{"compound": "Hf3SSe2Te3", "system": "free-standing 2D crystal", "method": "DFT (PBEsol)", "lattice parameter along the a axis [angstrom]": 6.538, "vertical distance between the top and bottom atoms [angstrom]": 3.359}
{"compound": "FeLiO6Pb2", "space_group": "R3", "method": "r2SCAN meta-GGA", "lattice parameter along the a axis [angstrom]": 5.358, "lattice parameter c [angstrom]": 13.83}
{"compound": "wurtzite-derived Mg2N3P", "system": "Fe atom occupying a P lattice site, 1 in 6", "method": "r2SCAN meta-GGA", "lattice parameter along the a axis [angstrom]": 9.720, "unit-cell parameter b [angstrom]": 5.640, "lattice parameter c [angstrom]": 4.813, "⟨d⟩ from the doped site to its 4 NNs [angstrom]": 1.788, "ΔV_atom/V_atom [%]": 1.974}
{"compound": "iridium oxide", "space_group": "P4_2/mnm", "system": "Se atom occupying an Ir lattice site, 6.25% Se", "method": "r2SCAN meta-GGA", "lattice parameter along the a axis [angstrom]": 4.497, "lattice parameter c [angstrom]": 3.165, "⟨d⟩ from the doped site to its 6 NNs [angstrom]": 2.018, "ΔV_atom/V_atom [%]": 0.534}
{"compound": "LaRh6Sn4", "space_group": "P-6m2", "system": "Ir substituting for Rh (12-fold site), 1 in 18", "method": "r2SCAN meta-GGA", "lattice parameter along the a axis [angstrom]": 7.573, "lattice parameter c [angstrom]": 4.085, "⟨d⟩ from the doped site to its 12 NNs [angstrom]": 2.959, "ΔV_atom/V_atom [%]": 0.074}
{"compound": "AgGaSe4Zn2", "space_group": "I-42m", "system": "Pb atom occupying a Ga lattice site, 1 in 4", "method": "r2SCAN meta-GGA", "lattice parameter along the a axis [angstrom]": 5.837, "lattice parameter c [angstrom]": 11.50, "⟨d⟩ from the doped site to its 4 NNs [angstrom]": 2.772, "ΔV_atom/V_atom [%]": 2.994}
{"compound": "Nb5Se4", "space_group": "I4/m", "system": "Re atom occupying a Nb lattice site (7-fold site), 1 in 15", "method": "r2SCAN meta-GGA", "lattice parameter along the a axis [angstrom]": 9.899, "lattice parameter c [angstrom]": 3.462, "⟨d⟩ from the doped site to its 7 NNs [angstrom]": 2.668, "ΔV_atom/V_atom [%]": -0.492}
{"compound": "manganese sulfide", "space_group": "I-4m2", "system": "P atom occupying a S lattice site, 1 in 16", "method": "DFT (PBEsol)", "lattice parameter along the a axis [angstrom]": 3.802, "lattice parameter c [angstrom]": 5.256, "⟨d⟩ from the doped site to its 4 NNs [angstrom]": 2.297, "ΔV_atom/V_atom [%]": -1.098}
{"compound": "ordered GaP0.5As0.5", "space_group": "P1", "system": "Sn atom occupying a Ga lattice site (site 3 of 4), under +2% of biaxial strain in the (010) plane ({110} on the underlying cubic axes), 1 in 16", "method": "DFT (PBEsol)", "lattice parameter along the a axis [angstrom]": 3.927, "unit-cell parameter b [angstrom]": 6.906, "lattice parameter c [angstrom]": 6.930, "⟨d⟩ from the doped site to its 4 NNs [angstrom]": 2.600, "ΔV_atom/V_atom [%]": 1.139}
{"compound": "GeMn5", "space_group": "Cmmm", "method": "DFT (PBEsol)", "remark": "doubtful", "lattice parameter along the a axis [angstrom]": 3.719, "unit-cell parameter b [angstrom]": 9.720, "lattice parameter c [angstrom]": 3.692, "mass density [g cm⁻³]": 8.641, "mean nearest-neighbour distance [angstrom]": 2.400, "minimum atomic pair distance r_min [angstrom]": 2.343}
{"compound": "Al2As5Ga4Sb", "space_group": "P1", "method": "r2SCAN meta-GGA", "lattice parameter along the a axis [angstrom]": 4.055, "unit-cell parameter b [angstrom]": 6.681, "lattice parameter c [angstrom]": 10.72}
{"compound": "IrOTi3", "space_group": "I4/mcm", "method": "r2SCAN meta-GGA", "lattice parameter along the a axis [angstrom]": 5.680, "lattice parameter c [angstrom]": 8.331}
{"compound": "Ba2In", "space_group": "Pnma", "method": "r2SCAN meta-GGA", "lattice parameter along the a axis [angstrom]": 8.140, "unit-cell parameter b [angstrom]": 5.939, "lattice parameter c [angstrom]": 10.98, "mass density [g cm⁻³]": 4.872, "mean nearest-neighbour distance [angstrom]": 3.596, "minimum atomic pair distance r_min [angstrom]": 3.552}
{"compound": "bridgmanite (MgSiO3)", "space_group": "Pnma", "system": "Cd substituting for Mg, 1 in 8", "method": "r2SCAN meta-GGA", "lattice parameter along the a axis [angstrom]": 4.956, "unit-cell parameter b [angstrom]": 6.940, "lattice parameter c [angstrom]": 4.820, "⟨d⟩ from the doped site to its 8 NNs [angstrom]": 2.311, "ΔV_atom/V_atom [%]": 2.017}
{"compound": "CoNi3B2", "space_group": "Fmm2", "method": "r2SCAN meta-GGA", "lattice parameter along the a axis [angstrom]": 4.177, "unit-cell parameter b [angstrom]": 7.038, "lattice parameter c [angstrom]": 6.975}
{"compound": "ordered Ga0.75Al0.25As", "space_group": "P2_1", "system": "Ge atom occupying a Ga lattice site (site 3 of 3), 1 in 12", "method": "r2SCAN meta-GGA", "lattice parameter along the a axis [angstrom]": 6.977, "unit-cell parameter b [angstrom]": 6.983, "lattice parameter c [angstrom]": 6.973, "⟨d⟩ from the doped site to its 4 NNs [angstrom]": 2.555, "ΔV_atom/V_atom [%]": 0.592}
{"compound": "cubic tin dioxide", "space_group": "Pa-3", "system": "As atom occupying an O lattice site, 1 in 16", "method": "r2SCAN meta-GGA", "lattice parameter along the a axis [angstrom]": 5.260, "⟨d⟩ from the doped site to its 3 NNs [angstrom]": 2.257, "ΔV_atom/V_atom [%]": 9.438}
{"compound": "monoclinic yttrium oxide", "space_group": "C2/m", "system": "Si atom occupying an O lattice site (site 3 of 5), 1 in 27", "method": "HSE06 hybrid DFT", "lattice parameter along the a axis [angstrom]": 14.18, "unit-cell parameter b [angstrom]": 3.480, "lattice parameter c [angstrom]": 8.668, "ΔV_atom/V_atom [%]": 3.050}
{"compound": "In2O5Si", "space_group": "P-1", "method": "HSE06 hybrid DFT", "lattice parameter along the a axis [angstrom]": 6.288, "unit-cell parameter b [angstrom]": 7.692, "lattice parameter c [angstrom]": 8.612}
{"compound": "HfSe4Te4Zr3", "space_group": "Cm", "system": "Sb atom occupying a Te lattice site (site 4 of 4), 25% Sb", "method": "r2SCAN+D3(BJ)", "lattice parameter along the a axis [angstrom]": 26.84, "unit-cell parameter b [angstrom]": 3.834, "lattice parameter c [angstrom]": 6.640, "⟨d⟩ from the doped site to its 3 NNs [angstrom]": 2.933, "ΔV_atom/V_atom [%]": -2.473}
{"compound": "Ba2Ga6IrRu", "space_group": "Fm-3m", "system": "Hg atom occupying a Ga lattice site, 1 in 24", "method": "DFT (PBEsol)", "lattice parameter along the a axis [angstrom]": 9.645, "⟨d⟩ from the doped site to its 2 NNs [angstrom]": 2.575, "ΔV_atom/V_atom [%]": 1.137}
{"compound": "CoFe2NSn", "space_group": "P4/mmm", "method": "DFT (PBEsol)", "lattice parameter along the a axis [angstrom]": 3.804, "lattice parameter c [angstrom]": 3.814}
{"compound": "Pd2RuTa", "space_group": "P4/mmm", "system": "Mn atom occupying a Ru lattice site, 1 in 8", "method": "DFT (PBEsol)", "lattice parameter along the a axis [angstrom]": 3.817, "lattice parameter c [angstrom]": 4.023, "⟨d⟩ from the doped site to its 12 NNs [angstrom]": 2.745, "ΔV_atom/V_atom [%]": -0.021}
{"compound": "hcp Ag", "space_group": "P63/mmc", "method": "r2SCAN meta-GGA", "lattice parameter along the a axis [angstrom]": 2.910, "lattice parameter c [angstrom]": 4.737, "mass density [g cm⁻³]": 10.31, "mean nearest-neighbour distance [angstrom]": 2.904, "average distance from Ag to its 12 nearest neighbors [angstrom]": 2.907, "measured": "a = 2.93, c = 4.79 Å (diffraction); Ag (cubic close-packed, Fm-3m): density = 10.5 g/cm³"}